First-principles data

| Crystal | Space group | Case | Theory | Computed VBM–CBM gap [eV] | measured |
|---|---|---|---|---|---|
| CaLa3AlS7 | P63, no. 173 | - | HSE06 hybrid DFT | 3.43 | - |
| Zn5Se4S | I-4, no. 82 | - | HSE06 hybrid DFT | 2.58 | ZnS0.2Se0.8 (P63mc): band gap 2.84 eV (nanostructure, UV-vis absorption edge) |
| KAg2AsO4 | I-42m, no. 121 | - | HSE06 hybrid DFT | 1.75 | - |
| monoclinic tungsten trioxide | P21/c, no. 14 | - | HSE06 hybrid DFT | 3.16 | band gap 2.7 eV |
| Hg2UO4 | P21/c, no. 14 | NSP calculation | r2SCAN+rVV10 | 2.00 | - |
| Ag2AlBS4 | I-4, no. 82 | - | DD-RSH-CAM with spin-orbit coupling | 3.70 | - |
| La4Pd3Cu | Pmm2, no. 25 | - | DFT-LDA | 0.00 | - |
| Zn2NBr | Pnma, no. 62 | - | HSE06 hybrid DFT | 3.45 | Zn2NBr (Pna21): band gap 3.28 eV |
| AgCuCdSnSe4 | I-4, no. 82 | - | HSE06+D3 | 0.78 | - |
| LiCaGaF6 | P-31c, no. 163 | - | HSE06 hybrid DFT | 9.16 | - |
| Ni2Mn3O8 | C2/m, no. 12 | - | HSE06 hybrid DFT | 3.00 | - |
| ThTaN3 | Pnma | - | HSE06 hybrid DFT | 1.53 | - |